When tetragonal molybdenum phosphide (MoP) in I4_1md (constrained to the TaP lattice) is calculated with PET-OMAD-S (machine-learned potential) (remark: without LO-TO splitting), the ω_max(Γ) is 368 cm-1. When unstrained MoP (P-6m2) is measured, the highest zone-centre phonon is 409 cm⁻¹ (single crystal, Raman at room temperature).
We ran r²SCAN on hexagonal Zr2HfC in P6_3/mmc (remark: without LO-TO splitting) and found that its ω_max(Γ) is 534 cm-1.
We ran PBEsol on InAlP2 in P-4m2 (remark: without LO-TO splitting) and found that its ω_max(Γ) is 413 cm-1.
When CsCl-type ruthenium aluminide is calculated with r²SCAN (remark: without LO-TO splitting), the ω_max(Γ) is 323 cm-1.
We ran EAM (force field) on cubic TiMo in Pm-3m (remark: without LO-TO splitting) and found that its ω_max(Γ) is 247 cm-1.
We ran PBE on rock-salt HfN in Fm-3m (remark: without LO-TO splitting) and found that its ω_max(Γ) is 487 cm-1.
When α-germanium telluride in R3m (-3% (0001) biaxial strain, out-of-plane dimension fixed) is calculated with PET-OMAD-S (machine-learned potential) (remark: without LO-TO splitting), the ω_max(Γ) is 90 cm-1. In the lab, unstrained GeTe (rhombohedral, R3m) shows a highest zone-centre phonon of 123 cm⁻¹ (A1 mode, Raman).
We ran PBEsol on hexagonal Nb2ZrC in P6_3/mmc (remark: without LO-TO splitting) and found that its ω_max(Γ) is 635 cm-1.
We ran PBEsol on wurtzite gallium nitride in P6_3mc (under 4 GPa) (remark: without LO-TO splitting) and found that its ω_max(Γ) is 695 cm-1. As measured, GaN (P63mc) at ambient pressure has a highest zone-centre phonon of 692 cm⁻¹ (300 K, inelastic x-ray scattering).
We ran r²SCAN on tetragonal TaTiW2 in P4/mmm (remark: without LO-TO splitting) and found that its ω_max(Γ) is 268 cm-1.
We ran PBEsol on rhombohedral ordered Ga0.5Al0.5P in R3m (remark: without LO-TO splitting) and found that its ω_max(Γ) is 437 cm-1.
When cubic CuMgPdSn in F-43m is calculated with PBEsol (remark: without LO-TO splitting), the ω_max(Γ) is 245 cm-1.
We ran PET-OMat-S (machine-learned potential) on wurtzite cadmium sulphide (remark: without LO-TO splitting) and found that its ω_max(Γ) is 281 cm-1. When CdS (F-43m) is measured, the highest zone-centre phonon is 246 cm⁻¹ (film, 4.1 nm, 100 K, in situ resonant Raman).
When tetragonal VSi3 in I4/mmm is calculated with PET-OMat-S (machine-learned potential) (remark: without LO-TO splitting), the ω_max(Γ) is 316 cm-1.
We ran PBEsol on hexagonal ordered TaAs0.5P0.5 in P-6m2 (remark: without LO-TO splitting) and found that its ω_max(Γ) is 380 cm-1.
We ran PBEsol on hcp zinc in P6_3/mmc (remark: without LO-TO splitting) and found that its ω_max(Γ) is 136 cm-1. Measurements on it find a highest zone-centre phonon of 4.57 THz, or 152 cm⁻¹ (hcp, 80 K, Γ3+ mode).
We ran PBEsol on cuprite copper(I) oxide (uniaxial ε_[001] = +1.5%, ε_⊥ = 0) (remark: without LO-TO splitting) and found that its ω_max(Γ) is 641 cm-1. Experiment gives unstrained Cu2O (cuprite, Pn-3m) a highest zone-centre phonon of 605 cm⁻¹ (single crystal, infrared reflectance with Kramers-Kronig transformation).
When half-Heusler NbRuSb is calculated with PET-OMAD-S (machine-learned potential) (remark: without LO-TO splitting), the ω_max(Γ) is 219 cm-1.
When Al2AsSb in P-4m2 (+2% biaxial strain in the (001) plane) is calculated with PET-OMat-S (machine-learned potential) (remark: without LO-TO splitting), the ω_max(Γ) is 336 cm-1.
When cubic Sc3YN in Pm-3m is calculated with r²SCAN (remark: without LO-TO splitting), the ω_max(Γ) is 274 cm-1.
When Mg2Si in Fm-3m (-0.75% biaxial strain in the (001) plane) is calculated with r²SCAN (remark: without LO-TO splitting), the ω_max(Γ) is 293 cm-1. Measurements on unstrained Mg2Si (Fm-3m) find a highest zone-centre phonon of 267 cm⁻¹ (at 300 K).
When fluorite-type titanium hydride is calculated with MACE-MPA-0 (machine-learned potential) (remark: without LO-TO splitting), the ω_max(Γ) is 1270 cm-1.
We ran PET-OMAD-S (machine-learned potential) on defect chalcopyrite CdGa2Te4 in I-4 (remark: without LO-TO splitting) and found that its ω_max(Γ) is 216 cm-1. In the lab, CdGa2Te4 (I-4) shows a highest zone-centre phonon of 234 cm⁻¹ (Raman scattering).
When K2PtC2 in P-3m1 is calculated with PBEsol (remark: without LO-TO splitting), the ω_max(Γ) is 1795 cm-1. In the lab, it shows a highest zone-centre phonon of 1840 cm⁻¹ (powder, Raman).